Formula & Space group & Case & experiment & Theory & Remark & Theoretical bandgap energy [eV] \\
\hline
GaAlSb2 & P-4m2 & -1.2% biaxial strain parallel to (001) & - & PBEsol+D3(BJ) & - & 0.44 \\
Na3As & P63/mmc & - & - & HSE06@PBE & - & 0.76 \\
AlB2N2P & I-4m2 & -2.4% strain applied along the [100] axis & - & HSE06@PBE & - & 1.67 \\
KLiTe & P4/nmm & - & - & r²SCANh & - & 3.73 \\
lanthanum oxyselenide & P-3m1 & +2.25% strain applied along the [0001] axis & - & GGA-PBEsol & - & 2.20 \\
cubic SrF2 & Fm-3m & - & - & GW (G0W0@PBEsol) & - & 10.24 \\
zinc-blende cadmium selenide & F-43m & - & band gap = 1.7 eV (zincblende, 300 K) & DFT-LDA & - & 0.32 \\
rock-salt hafnium carbide & - & - & - & rev-vdW-DF2 & - & 0.00 \\
B3 zinc oxide & - & -1.2% strain applied along the [110] axis & unstrained ZnO (zinc blende, F-43m): band gap = 3.27 eV & GW (G0W0@PBE) & - & 1.79 \\
Nb2W2CN & P4mm & - & - & GGA-PBE & - & 0.00 \\
LaBi2O4Cl & P4/mmm & - & LaBi2O4Cl (P21/c): band gap = 2.79 eV (powder, optical absorption edge) & GW (G0W0@PBE) & - & 1.91 \\
marcasite-type osmium diphosphide & Pnnm & - & band gap = 1.13 eV (powder, 298 K, diffuse reflectance) & GGA-PBEsol & - & 0.78 \\
InBPSb & R3m & (0001)-plane biaxial strain: +3%, cell clamped out of plane & - & LDA+SOC & - & 0.23 \\
SrAlSiH & P3m1 & -0.75% biaxial strain parallel to (0001) & unstrained SrAlSiH (P3m1): optical gap = 0.63 eV (at an unstated temperature, by optical absorption) & r2SCAN meta-GGA & - & 0.93 \\
InAlNSb & R3m & on the lattice of InGaNSb & - & vdW-DF-cx & - & 0.00 \\
In3GaN4 & P-4m2 & - & - & B3LYP & - & 1.31 \\
CdZnSSe & P3m1 & fixed HgZnSSe cell & Cd0.5Zn0.5S0.5Se0.5 (wurtzite, P63mc): band gap = 2.45 eV (film, 300 K, optical transmission) & DFT-LDA & - & 0.49 \\
SnSiGe2 & P-4m2 & - & - & DFT-LDA & doubtful: so small a gap may close between the k-points & 0.03 \\
potassium tantalate & Pm-3m & +1.2% biaxial strain parallel to (001) & KTaO3 (Pm-3m): band gap = 3.6 eV (n-type) & GW (G0W0@PBE) & - & 3.29 \\
rhombohedral lanthanum aluminate & R-3c & at a pressure of 3 GPa & LaAlO3 (rhombohedral perovskite, R-3c) at ambient pressure: band gap = 5.5 eV (single crystal, 300 K, VUV optical absorption) & GGA-PBEsol & - & 3.92 \\
NiAs-type nickel(II) sulfide & - & -0.8% strain applied along the [1-100] axis & unstrained NiS (hexagonal NiAs-type, low-temperature phase, P63/mmc): band gap = 0.15 eV (single crystal, optical reflectivity) & DFT-LDA & - & 0.00 \\
lead titanate & P4mm & +1% biaxial strain parallel to (001) & - & r²SCAN0 & - & 3.90 \\
cubic gallium arsenide & - & -3% biaxial strain parallel to (001) & unstrained GaAs (zincblende, F-43m): band gap = 1.43 eV & GW (G0W0@PBE) & - & 1.46 \\
rubidium dichloroiodide & R-3m & fixed CsICl2 cell & - & GW (G0W0@PBE) & - & 4.49 \\